First-principles data

| crystal | symmetry | case | theory | remark | calculated band gap [eV] | experiment |
|---|---|---|---|---|---|---|
| tetragonal Ba2TiVO6 | #123 | - | GGA-PBE | - | 0.00 | - |
| CsI | Fm-3m | - | GW (G₀W₀@PBE) | - | 6.10 | CsI (Pm-3m): band gap 6.2 eV |
| hexagonal MoReSe4 | #187 | - | r²SCAN+D3(BJ) | - | 0.00 | - |
| rhombohedral NiFe | #166 | - | revPBE | - | 0.00 | - |
| monoclinic ordered Si1.5Ge1.5N4 | #6 | -0.5% biaxial strain in the (001) plane | HSE06@PBE | - | 4.64 | - |
| ZnCl2 | R-3m | - | GW (G₀W₀@PBE) | - | 6.27 | - |
| trigonal ordered WSe0.5Te1.5 | #156 | -1.6% biaxial strain in the (0001) plane | GLLB-SC | - | 1.11 | - |
| triclinic ordered BaSe0.75S1.25 | #1 | - | r²SCAN | - | 1.52 | - |
| trigonal Sc2CF2 | #164 | - | HSE06 | - | 1.85 | - |
| tetragonal HfMoO5 | #107 | at 5 GPa | HSEsol | - | 2.32 | - |
| trigonal HfZrTiN3 | #156 | +1.5% biaxial strain in the (0001) plane | PW91 | - | 0.00 | - |
| tetragonal K3Cd2Cl7 | #139 | -1.5% biaxial strain in the (100) plane | GGA-PBE | - | 2.48 | - |
| wurtzite magnesium monoxide | - | - | GW (G₀W₀@PBE) | - | 5.66 | MgO (Fm-3m): band gap 7.83 eV |
| cubic ScGe2TaS6 | #225 | - | GGA-PBEsol | - | 0.00 | - |
| orthorhombic ZnSnSe2 | #74 | - | r²SCAN+rVV10 | - | 0.00 | - |
| trigonal Ga2Al4AsPSb4 | #156 | -0.8% biaxial strain in the (0001) plane | PBE0@PBE | - | 1.36 | - |
| cubic perovskite lead metastannate | - | - | LAK | - | 2.63 | PbSnO3 (Fd-3m): band gap 2.8 eV (powder, UV-vis diffuse reflectance) |
| hexagonal Na6SbBi | #187 | - | WC | doubtful: the gap is so narrow that the bands may be crossed or inverted | 0.07 | - |
| trigonal CaGa2H2 | #164 | on the lattice of BaGa2H2 | optB88-vdW | - | 0.00 | - |
| AlInN2 | P4/mmm | - | GGA-PBEsol | - | 1.09 | Al0.5In0.5N (alloy, wurtzite, P63mc): optical gap 2.56 eV (film, sputtered on sapphire, degenerate n-type 10^20-10^21 cm-3, Burstein-Moss shifted) |
| trigonal Co5Ag2Cu | #156 | -2.25% biaxial strain in the (0001) plane | LDA | - | 0.00 | - |
| orthorhombic ordered RuGe0.5Si0.5 | #31 | on the lattice of Ni2GeSi | GGA-PBEsol | - | 0.00 | unstrained RuGe0.5Si0.5 (alloy, P213): band gap 0.2 eV (electrical transport) |
| hexagonal Al2B2N3As | #187 | on the lattice of Al2B2N3P | r²SCAN+rVV10 | - | 0.00 | - |
| NaCrO2 | C2/m | - | RPBE | - | 1.79 | - |